formula	space group	system	theory	theoretical band gap [eV]	experiment
Be$_{11}$C$_4$N$_2$	Amm2	-	HSE	1.78	-
Ca$_2$CdS$_3$	P$\bar{3}$m1	-	HSE	3.76	-
tetragonal TlInSe$_2$	I4/mcm	-	DD-r²SCANH with spin-orbit coupling	1.34	band gap 1.18 eV (300 K, optical absorption edge)
V6O13	Cm	-	HSE	0.00	V6O13 (phase not stated): band gap 0.12 eV (100 K, insulating phase, approximate, angle-integrated photoemission gap, soft X-ray photoemission)
Cs$_2$ThO$_3$	P6$_3$/mcm	-	HSE	3.72	-
Sc3Os2B	Fd-3m	-	r²SCAN	0.00	-
LaSn	Pm$\bar{3}$m	no spin	r²SCAN	0.00	-
MnTcO$_3$	R$\bar{3}$	-	r²SCANh	2.43	-
Li$_2$ThN$_2$	P$\bar{3}$m1	-	HSE06+D3	3.22	-
PtRuTe$_4$	Pmn2$_1$	-	r²SCAN	0.00	-
RbKO	F$\bar{4}$3m	-	HSE	2.81	-
Li$_3$OsO$_4$	P2/c	-	r²SCAN	1.45	-
NiBr$_2$	R$\bar{3}$m	-	r²SCAN+rVV10	1.81	band gap 3.5 eV (single crystal, 100 K, photoconductivity)
IrVO$_4$	P$\bar{4}$2$_1$m	-	HSE	0.00	-
MgThTeO$_6$	P312	-	r²SCAN	3.99	-
In$_4$SbAs$_3$	Pmn2$_1$	-	HSE	0.38	-
defect stannite ZnGa$_2$Se$_4$	-	-	HSEsol	2.07	band gap 2.44 eV (defective stannite, single crystal, 0 K, temperature-dependent optical absorption)
KBeP	P2$_1$3	-	HSE	2.08	-
CoMn2O4	I41/amd	-	r²SCAN+U+rVV10	1.33	-
Cs$_2$Ge$_2$O$_3$	I2$_1$3	-	GW (G0W0@HSE06)	3.55	-
BaCuScS$_3$	P2$_1$/m	-	HSEsol	1.37	BaCuScS3 (Cmcm): band gap 2.06 eV (powder, diffuse reflection spectroscopy)
LiB$_4$N$_4$	P$\bar{6}$m2	-	GGA-PBE	0.00	-
MoO$_3$	P4/nmm	-	HSE	0.82	MoO3 (orthorhombic alpha-MoO3, Pnma): band gap 3.2 eV
SrLaF$_5$	P4/mmm	-	r²SCANh	7.05	-